Simulation summary

Calculations on cubic Zr₆PdZn (space group Pm-3, no. 200) with r²SCAN yield an average volume per atom of 20.6 Å^3/atom. With r²SCAN, we obtain for tetragonal ScTiSn (space group I4/mmm, no. 139) an average volume per atom of 21.8 Å^3/atom. With r²SCAN+rVV10, we obtain for Hf5ZnSb3 (space group P63/mcm) an average volume per atom of 20.0 Å^3/atom. With r²SCAN, we obtain for orthorhombic Y₂ZnAl₃ (space group Cmce, no. 64) (spin-unpolarized) an average volume per atom of 20.8 Å^3/atom. Calculations on orthorhombic Rb₂CuTaTe₄ (space group Fddd, no. 70) with r²SCAN+rVV10 yield an average volume per atom of 36.2 Å^3/atom. Calculations on tetragonal TiTa₄Nb₄ (space group I4/mmm, no. 139) with r²SCAN yield an average volume per atom of 17.9 Å^3/atom. When Ca5Au3 (I4/mcm) is measured, the volume is 27.83 Å³/atom (diffraction). Calculations on tetragonal Ca₅Au₃ (space group I4/mcm, no. 140) with r²SCAN yield an average volume per atom of 27.8 Å^3/atom. Calculations on hexagonal MnPd₅ (space group P-62m, no. 189) with r²SCAN yield an average volume per atom of 15.0 Å^3/atom. With r²SCAN, we obtain for Co5Ga6 (space group Immm) an average volume per atom of 12.4 Å^3/atom. Calculations on orthorhombic BaTa₂O₆ (barium metatantalate) (space group Pbam, no. 55) with HSE yield an average volume per atom of 13.9 Å^3/atom. Experiment gives YCo3 (R-3m) a volume of 14.77 Å³/atom (diffraction). With r²SCAN, we obtain for CeNi3-type YCo₃ (spin-unpolarized) an average volume per atom of 13.7 Å^3/atom. Calculations on monoclinic ZrSe₂S (space group P2₁/m, no. 11) with r²SCAN+rVV10 yield an average volume per atom of 22.8 Å^3/atom.